Calculations on BaCu2Te2 in Pnma with r2SCAN meta-GGA yield a shear modulus of 22 GPa and a Young's modulus of 59 GPa. With the study of a defect (r2SCAN, against HSE06's band edges), we obtain for Y_Si in moissanite-6H (silicon carbide) a defect's formation energy in mid-gap, under the growth that favours it of 4.55 eV. Calculations on Bi3Al5O12 in Ia-3d with PBE0 yield a formation energy of -2.36 eV/atom. Calculations on YHf5N4 in C2/m with r2SCANh yield a net magnetic moment of 0.00 μB/atom. With r2SCAN meta-GGA, we obtain for Cs4SrSn3Se9 in R3 a formation energy of -1.15 eV/atom. Calculations on RbPrCdTe3 in Cmcm with r2SCAN+rVV10 (remark: 4f moments left out) yield a net magnetic moment of 0.00 μB/atom. Calculations on La7Ta3W4O30 in R3 with HSE06 hybrid DFT yield a volume of 13.3 Å³/atom. With r2SCAN+rVV10, we obtain for Cu3SI in Pnma a net magnetic moment of 0.00 μB/atom. With r2SCAN meta-GGA, we obtain for SmAgAs2 in Pnma a density of 7.94 g/cm³, an energy above competing phases of 5 meV/atom and a states at Fermi level of 0.11 per eV per atom. Calculations on Ta2Al4C5 in R-3m with r2SCAN meta-GGA yield a formation energy of -0.35 eV/atom. Calculations on Ga_Si in Be2Si2As3P in C2 with the study of a defect (r2SCAN, against HSE06's band edges) yield a defect's formation energy in mid-gap, under the growth that favours it of 0.08 eV. Calculations on interstitial Be in Ag2In2Se3S in C2 with a hydrogen-like model (on r2SCAN+rVV10's band mass) (remark: a hydrogen-like estimate) yield a defect's donor level, below the conduction-band bottom of 0.01 eV and a defect's deepest level, from the nearer band edge of 0.05 eV. Calculations on Li4Ge2O5 in Cm (no spin) with HSE06 hybrid DFT yield a formation energy of -1.86 eV/atom. With r2SCAN meta-GGA, we obtain for Bi15Zr16AsO56 in R-3m a formation energy of -2.54 eV/atom. With r2SCAN+rVV10, we obtain for a (11-24) slab of NiAs-type magnesium telluride in P63/mmc an ionization energy of 5.28 eV. Calculations on Ta2Mn3Si in P63/mmc with r2SCAN meta-GGA yield a formation energy of -0.34 eV/atom. With r2SCAN meta-GGA, we obtain for Ti2Zn2Al in P4/m a volume of 15.3 Å³/atom. Calculations on Zr5Ge3B in P63/mcm with r2SCAN meta-GGA yield a formation energy of -0.90 eV/atom. Calculations on stannite Cu2HgGeTe4 in I-42m (compare: mixture) with RPBE against the same mixture relaxed again yield an energy in RPBE above the mixture of its competing phases of 6 meV per atom. With r2SCAN+rVV10, we obtain for ZnZrNb2O8 in P2 a bulk modulus of 167 GPa. Calculations on Pd16CdSi15 in Cm with r2SCAN meta-GGA yield a bulk modulus of 157 GPa. Calculations on the (1-10) surface of Nb48Si15P in P1 with r2SCAN meta-GGA yield a surface energy of 2.18 J/m2. With r2SCAN meta-GGA, we obtain for a (114) slab of Sr2Pd7ZnP3 in I-4m2 a surface energy of 1.11 J/m2. With HSE06 hybrid DFT, we obtain for raspite (PbWO4) in P21/c a theoretical band gap of 3.93 eV. Measurements on PbWO4 (P21/c) find an optical gap of 3.75 eV (6 K, exciton band from reflectance with Kramers-Kronig analysis).